Formula  Space group  Case  experiment  Functional  Volume [Å³ per atom]
RuIrGeSi  P4mm  -0.5% biaxial strain in the (001) plane  -  optB88-vdW  14.1
WO3  Pm-3m  -1% uniaxial strain along [110]  unstrained WO3 (P21/c): volume = 13.22 Å³/atom (diffraction)  MACE-MPA-0 (machine-learned potential)  14.3
Ga2AlP3  C222  -  -  PET-OMAD-S (machine-learned potential)  20.2
zinc silicon nitride  R3m  -  -  PBEsol  10.5
lithia  Fm-3m  -  volume = 8.26 Å³/atom (diffraction)  PBE+D3(BJ)  7.7
ordered PtGe<sub>0.25</sub>Si<sub>0.75</sub>  R3m  -  -  MACE-MPA-0 (machine-learned potential)  15.3
ordered Sc<sub>0.5</sub>Ga<sub>0.5</sub>N  R3m  at 1.5 GPa  -  SevenNet-l3i5 (machine-learned potential)  13.2
ordered Zr<sub>0.5</sub>Ti<sub>0.5</sub>Se<sub>2</sub>  I-4m2  +1.5% biaxial strain in the (001) plane  unstrained Zr0.5Ti0.5Se2 (P2/m): volume = 23.13 Å³/atom (diffraction)  GFN1-xTB (tight binding)  23.7
ZrMo<sub>3</sub>N<sub>4</sub>  P-3m1  at 9 GPa  -  PET-OMat-S (machine-learned potential)  10.3
Hf3Nb2O10  I4/mmm  -1.2% biaxial strain in the (001) plane  -  PBEsol  10.2
Cs<sub>2</sub>TaNbO<sub>6</sub>  Fm-3m  -  -  revTPSS  14.0
ordered AlSe<sub>0.5</sub>S<sub>0.5</sub>  R3m  -  -  PET-OMat-S+D3(BJ) (machine-learned potential)  22.9
Ga<sub>6</sub>SbAs<sub>5</sub>  P3m1  -  -  PBEsol  24.0
zinc(II) sulfide  P6<sub>3</sub>/mmc  -  ZnS (4-layer polytype, P63mc): volume = 19.81 Å³/atom (diffraction)  r2SCAN  16.4
Na3V6N11  P4bm  -  -  MACE-MPA-0 (machine-learned potential)  14.1
YB3O6  Ibam  +2.4% biaxial strain in the (100) plane  -  r²SCAN+SOC  10.1
PbSi<sub>7</sub>  Amm2  -  -  PET-OMat-S (machine-learned potential)  22.5
ScInO<sub>3</sub>  R-3  +0.5% biaxial strain in the (0001) plane  -  PBEsol  13.1
MgCd<sub>5</sub>S<sub>6</sub>  P31m  +2% uniaxial strain along [0001]  -  PBEsol  24.6
ordered Ba<sub>0.5</sub>Sr<sub>0.5</sub>F<sub>2</sub>  P4/nmm  -0.5% biaxial strain in the (001) plane  -  LDA  16.5
orthorhombic PdSn  -  -2% biaxial strain in the (100) plane  unstrained PdSn (Pnma): volume = 18.74 Å³/atom (diffraction)  PET-OMat-S (machine-learned potential)  19.7
Ga7AlN8  Cm  -1% uniaxial strain along [010]  -  PBE  11.6
stannite Cu2CdSnSe4  I-42m  -  volume = 24.26 Å³/atom (diffraction)  PBEsol  24.0
3C-silicon carbide  -  -  volume = 10.35 Å³/atom (diffraction)  SCAN  10.3